Computed values

In2Al5AsSbP5 (space group Cm, no. 8) / GGA-PBEsol / enthalpy of formation -0.37 eV per atom
TiNbCN (space group R3m, no. 160), neutral vacant Nb site, vs. pure elements, 28 atoms/cell / r²SCAN / defect formation enthalpy ΔH_f 3.19 eV
Li2AlInSe4 (space group I-4, no. 82) / RPBE / atomic volume 26.4 Å3/atom
orthorhombic FeS2, neutral H interstitial, Fe-rich case, periodic cell with 48 atoms / GGA-PBEsol / defect formation enthalpy ΔH_f 1.77 eV
MoSTe (space group R3m, no. 160), two-dimensional crystal, 4 monolayers / DFT-LDA (remark: doubtful) / vacuum work function 6.04 eV
Bi2Se2S (space group Pnma) / PET-OMat-S (machine-learned potential) (remark: doubtful: the cell and its end members may not have kept one structure) / ΔE_mix vs. Pnma Bi2Se3 and Pnma Bi2S3 5.156 meV per atom
stishovite (SiO2) (space group P42/mnm, no. 136), (110) surface plane, d_slab = 9.0 Å / PET-MAD-S 1.6 (machine-learned potential) / surface energy σ 1.48 J/m²; vs expt.: SiO2 (amorphous): mean surface energy 0.259 J/m² (296 K, heat of solution)
BeZn3S3Se (space group P3m1, no. 156), (11-20) surface plane, d_slab = 7.5 Å / PBE+D3(BJ) / calculated lowest direct bandgap 2.763 eV
GaAl2P3 (space group P3m1, no. 156), (11-20) surface plane, d_slab = 9.7 Å / GGA-PBEsol / calculated energy band gap 0.88 eV
TaSiC2 (space group P3m1) / GGA-PBE / lowest Γ-point phonon frequency excluding acoustic modes (imaginary reported as negative) 143.0 cm-1
YPtGa (space group P-62m, no. 189) / r²SCAN / atomic volume 19.5 Å3/atom
SrGeTeS6 (space group P312, no. 149) / SevenNet-0 (machine-learned potential) / atomic volume 25.9 Å3/atom
gamma′-Ni3Al, (111) surface plane, d_slab = 6.1 Å / GGA-PBEsol / net magnetization 0.18 μ_B/atom
zinc-blende GaP, (110) surface plane, d_slab = 3.8 Å / GGA-PBEsol / electron affinity (EA) 3.81 eV; vs expt.: electron affinity 3.74 eV ((110) face, photoemission ionisation energy less the band gap)
cubic Y2O3 (space group Ia-3, no. 206) / DFT-LDA / calculated largest energy gap near the Fermi level 3.965 eV / calculated gap between the highest occupied and lowest unoccupied levels 3.965 eV; vs expt.: band gap 5.6 eV (approximate value)
zinc-blende InP (space group F-43m), (110) surface, 10.4 Å film / PET-OMAD-S (machine-learned potential) / surface energy σ 0.69 J/m²; vs expt.: surface energy 0.86 J/m² (single crystal, (110) face, indentation bend fracture)
LaAu2Si2 (space group I4/mmm), (100) surface, 4.4 Å film / GGA-PBE / vacuum work function 4.10 eV
Al4InGaTe3Se3, two-dimensional crystal / DFT-LDA / electron affinity (EA) 3.97 eV
InAlN2 (space group Pmc21, no. 26), (010) surface plane, d_slab = 5.8 Å / DFT-LDA / IP 5.48 eV
Cd3ZnHgSeTe4 (space group C222) / Stillinger-Weber (force field) / bulk modulus B_0 47 GPa
Hf4ZrC5 (space group C2/m, no. 12), (100) surface plane, d_slab = 9.4 Å / GGA-PBEsol / surface energy σ 4.24 J/m²
NbN (space group I41md, no. 109), (110) surface plane, d_slab = 4.1 Å / PET-OMat-S (machine-learned potential) / surface energy σ 2.44 J/m²
AlIn3P2As2 (space group Pm, no. 6) / DFT-LDA (remark: doubtful: it includes the strain energy of another functional's geometry) / ΔE_mix vs. Pmn21 In2PAs and Pmn21 Al2PAs 5.786 meV per atom
AlBN2, two-dimensional crystal / r²SCAN+D4 / IP 5.45 eV